| formula | space group | case | method | result | experiment |
|---|---|---|---|---|---|
| Ba$_2$LaNbO$_6$ | I4/m | -0.8% [100] uniaxial strain | r²SCAN+rVV10 | V/N 16.0 Å3/atom | unstrained Ba2LaNbO6 (C2/m): volume 15.61 Å³/atom (300 K, diffraction) |
| CCu$_6$Mg$_2$ | Fm-3m | - | HSE06 hybrid DFT | calculated electronic band gap 0.00 eV | - |
| Hg$_7$Se$_6$Te | R3m | at 2 gigapascals | DFT (PBEsol) | V/N 28.6 Å3/atom | - |
| NbO$_5$V | Pmn2$_1$ | - | rVV10 | polycrystalline transverse sound velocity 3.270 km/s; Debye temperature Θ$_D$ from the average sound velocity 459.6 K | - |